Calculated properties

Formula; Symmetry; Case; Functional; Remark; Result; experiment
AgCuZnSnSe4; P1; -; LDA; -; calculated band gap Eg 0.0 eV; AgCuZnSnSe4 (alloy, I-4): band gap 1.12 eV (film)
SnGe2C3Si2; P1; +2.4% biaxial strain parallel to (001); HSE06; -; "cell length a 4.983 Å; unit-cell parameter b 4.993 Å; length of lattice vector c 5.793 Å; mass density 5.061 g/cc; avg. NN distance rNN 2.020 Å; shortest Si nearest-neighbour distance 1.917 Å"; -
LaSc3Co4Ge2Si2; I4mm; -1% biaxial strain parallel to (001); LDA; -; density of states within about 0.4 eV of the Fermi energy 0.747 states/eV per atom; -
Ga6AlPSb6; Imm2; -; HISS; -; calculated band gap Eg 1.3 eV; -
InAl4NSb4; R3m; -; mTASK; -; calculated band gap Eg 0.0 eV; -
Cd5HgS5Te; P3m1; -; HSE06; -; enthalpy of formation -0.6 eV/atom; -
Ta3Ni4; I4/mmm; +0.8% biaxial strain in the (110) plane; SevenNet-l3i5 (machine-learned potential); -; cell volume per atom 14 Å³/atom; -
WMo2S6; -; two-dimensional crystal, +4.5% in-plane biaxial strain; HISS; -; calculated min. direct gap 1.152 eV; -
La9Ni2Sn3; P-3m1; -; BLYP; doubtful: it includes the strain energy of another functional's geometry; enthalpy of formation -0.4 eV/atom; -
IrCo8; I4/mmm; -; vdW-DF-cx; -; "density of states within about 0.2 eV of the Fermi energy 1.353 states/eV per atom; electron spin polarization in an energy window around EF -39.71 %; maximum local spin moment 1.567 μB"; -
MgBi2O6; P-42_1m; -; r2SCAN; -; "Hill shear modulus 57.59 GPa; aggregate Young's modulus Y (VRH) 150.7 GPa; elastic constant C11 163.7 GPa; elastic constant C12 118.6 GPa; elastic constant C13 93.74 GPa; elastic constant C33 252.9 GPa"; -
CePd2Zn3; P6/mmm; constrained to the CeFe2Zn3 lattice; MS-B86bl; -; magnetic moment 0.1 Bohr magnetons per atom; -
GeSb; R3m; -; r2SCAN+rVV10; -; calculated band gap Eg 0.0 eV; -
InGaAl2Sb4; R3m; -; SevenNet-l3i5 (machine-learned potential); -; bulk modulus B0 38 GPa; -
ZrTi2Se6; P-31m; -; r2SCAN+D3(BJ); -; "mass density 5.270 g/cc; avg. NN distance rNN 2.576 Å; cell length a 6.288 Å; length of lattice vector c 6.081 Å; average distance from the Ti site to its 6 nearest neighbors 2.565 Å"; -
Mg2ScN; R-3m; -; LDA; -; lowest ω_opt(Γ) (< 0 if imaginary) 64.34 cm-1; -
B2 NiGa; Pm-3m; -; HSE06; -; calculated band gap Eg 0.0 eV; -
cubic LaAlO3; -; -; r2SCAN; -; "cell length a 3.784 Å; mass density 6.556 g/cc; avg. NN distance rNN 2.049 Å; shortest O nearest-neighbour distance 1.892 Å; longest O–X distance (X = first-shell neighbor) 1.892 Å"; "a = 3.78 Å (perovskite); LaAlO3 (pseudocubic perovskite, R-3c): density 6.51 g/cm³ (single crystal, 298 K)"
PbCd3S4; Pm; -; r2SCAN; -; "hole eff. mass (directional harmonic avg.) 0.886 m0; median photon energy of the optical transitions 5.436 eV"; -
Nb5CN4; R-3m; at 20 GPa; r2SCAN; -; cell volume per atom 10 Å³/atom; -
Mg2ZnAl; P4mm; -; PBEsol; -; "density of states within about 0.2 eV of the Fermi energy 0.413 states/eV per atom; mean Fermi velocity ⟨vF⟩ 8.556 10⁵ m/s; energy relative to the P63/mmc phase -23.48 meV atom⁻¹"; -
RbLiPb2S3; Cm; -; PET-MAD-S 1.6 (machine-learned potential); doubtful: it relaxed to a cell whose proportions differ from the given one's by over 8%; cell volume per atom 30 Å³/atom; -
Ba4Al2Ge2AsP; Pm; -; r2SCAN; -; me* 0.44 m0; -
AgIn2F7; R-3m; -; CAM-B3LYP; -; calculated band gap Eg 5.8 eV; -